Formula & Symmetry & Case & experiment & Method & V/N [Å³ per atom] \\
\hline
Li8AsCl5 & P-6m2 & - & - & r²SCAN+rVV10 & 19 \\
KTiCd5 & Pmma & no spin & - & r²SCAN & 26 \\
VCr$_{3}$Ni$_{3}$ & P2$_{1}$/m & - & - & r²SCAN & 12 \\
BeGeO3 & R-3c & - & - & r²SCAN & 8 \\
ZnSi3P2 & C2 & - & - & LAK & 20 \\
In$_{2}$GeTe & P$\bar{4}$m2 & spin-paired calculation & - & r²SCAN+rVV10 & 32 \\
Li5Mn7O16 & R3 & - & - & r²SCAN+U & 10 \\
NiGaO$_{3}$ & Imma & - & - & r²SCAN+U & 10 \\
Ca$_{2}$RhSi & P2$_{1}$/c & - & - & r²SCAN & 24 \\
Nb$_{8}$C & C2/m & - & - & r²SCAN & 17 \\
La$_{3}$Rh$_{2}$Pt & P6$_{3}$/mcm & - & - & r²SCAN & 26 \\
α-La & - & - & volume 37.42 Å³/atom (diffraction) & r²SCAN & 37 \\
Gd$_{2}$Ni$_{2}$O$_{5}$ & Pnma & - & - & r²SCAN+U & 13 \\
Ru3Ge & P21 & - & - & r²SCAN & 14 \\
ZnMn2SiS5 & P21 & - & - & r²SCAN+rVV10 & 21 \\
hcp Ru & P63/mmc & - & volume 13.55 Å³/atom (diffraction) & r²SCAN & 13 \\